First-principles data

formula & symmetry & theory & result & expt. \\
\hline
rhombohedral Zn2AgNi & R-3m & r2SCAN & interband ε2 at 3 eV 17; interband ε2 at 5 eV 5.2 & - \\
orthorhombic AlIn5La6 & Immm & r2SCAN & interband ε2 at 3 eV 9.7; interband ε2 at 5 eV 5.1 & - \\
monoclinic Zn2Pd2Sc & C2/m & r2SCAN & V/N 15.8 Å³/atom & - \\
C14H14BrFO & P1 & r2SCAN + SOC & spin splitting of the valence band 0.00 meV; spin-orbit-induced spin splitting in the conduction band 0.00 meV & - \\
monoclinic C10H14Cl4CoN4 & C2/c & r2SCAN+rVV10 & opposite-spin valence band edge below the VBM 0.71 eV; CBM offset between the two spin channels 0.30 eV & - \\
Pd5Pb3 & C2/c & r2SCAN & V/N 19.0 Å³/atom & - \\
tetragonal CrSc6S8 & I4/mmm & r2SCAN & average QTAIM charge of Sc 1.72 e; average QTAIM charge of Cr 1.22 e; average QTAIM charge of S -1.44 e & - \\
monoclinic Bi4CaS7 & Cm & r2SCAN+rVV10 & average QTAIM charge of Ca 1.51 e; average QTAIM charge of Bi 1.37 e; average QTAIM charge of S -1.00 e & - \\
tetragonal Al2NbTi & P4/mmm & r2SCAN & shortest Al–Al bond length 2.82 Å; first-neighbor distance r(Ti–Nb) 2.82 Å & - \\
cubic RhRuFeSi & F-43m & r2SCAN + SOC & μ₀M_spin 1.04 T & - \\
monoclinic Ag2Pt3Ba8 & C2/m & r2SCAN & average QTAIM charge of Ba 1.01 e; average QTAIM charge of Pt -1.77 e; average QTAIM charge of Ag -1.36 e & - \\
tetragonal IrZrCa & P4/nmm & r2SCAN & reflectivity for light of wavelength 450 nm 31 %; reflectivity for light of wavelength 550 nm 38 %; reflectivity for light of wavelength 633 nm 47 %; reflectivity for light of wavelength 650 nm 50 % & - \\
MgPd5 & Cmmm & r2SCAN & elastic constant C44 76.2 GPa; elastic constant C55 80.8 GPa; elastic constant C66 78.3 GPa & - \\
orthorhombic AuFe2O & Ima2 & r2SCAN & average QTAIM atomic volume of Fe 10.3 Å3; average QTAIM atomic volume of Au 22.6 Å3; average QTAIM atomic volume of O 10.2 Å3 & - \\
tetragonal ZrHf2GeO8 & I-42m & r2SCAN & V/N 10.9 Å³/atom & - \\
rhombohedral ZnMg2Ca2 & R-3m & r2SCAN & zinc 3d occupation number per atom 10; centre of gravity of the occupied Zn 3d states with respect to the Fermi energy -7.36 eV & - \\
K5Pb3As3 & Pnma & r2SCAN+rVV10 shifted to the HSE06 gap & refractive index for 589 nm light polarised parallel to the a-axis 3.06; RI at 589 nm (along b) 4.15; refractive index at 589 nm for light polarized along c 3.06 & - \\
monoclinic RhBa8N2 & C2/m & r2SCAN+rVV10 & magnetization M 0.05 μB per atom & - \\
orthorhombic Hf & Fmm2 & r2SCAN & V/N 22.4 Å³/atom & Hf (P63/mmc): volume 22.38 Å³/atom (diffraction) \\
YZr7 & Fm-3m & r2SCAN & bare conduction-electron plasma energy Ep 5.57 eV; lowest bulk plasmon energy 7.94 eV; −Re(ε)/Im(ε) at a wavelength of 633 nm 0.30; solar absorptance αs (opaque) 36 %; T_vis of a 10 nm film 26 %; average interband ε₂ between 800 and 2500 nm 34 & - \\
triclinic C10H12N2O8S2 & P-1 & r2SCAN+rVV10 & first-neighbor distance r(H–N) 1.04 Å; first-neighbor distance r(C–H) 1.08 Å; first-neighbor distance r(O–S) 1.44 Å; shortest O–O bond length 1.48 Å & - \\
orthorhombic Al9Rh3Y2 & Cmcm & r2SCAN & first-neighbor distance r(Rh–Al) 2.54 Å; first-neighbor distance r(Y–Al) 3.03 Å & - \\
LaMgAg4Al2 & R-3m & r2SCAN & E_form -0.22 eV per atom & - \\
φ-Al10Mn3 & - & r2SCAN & electric field gradient (EFG) Vzz at manganese nuclei -3.47 ×10²¹ V/m²; EFG asymmetry parameter η at the Mn site 0.49; unsigned quadrupole coupling constant (QCC) of Mn 27.7 MHz; position of the highest-frequency peak in the manganese NQR spectrum 7.96 MHz & - \\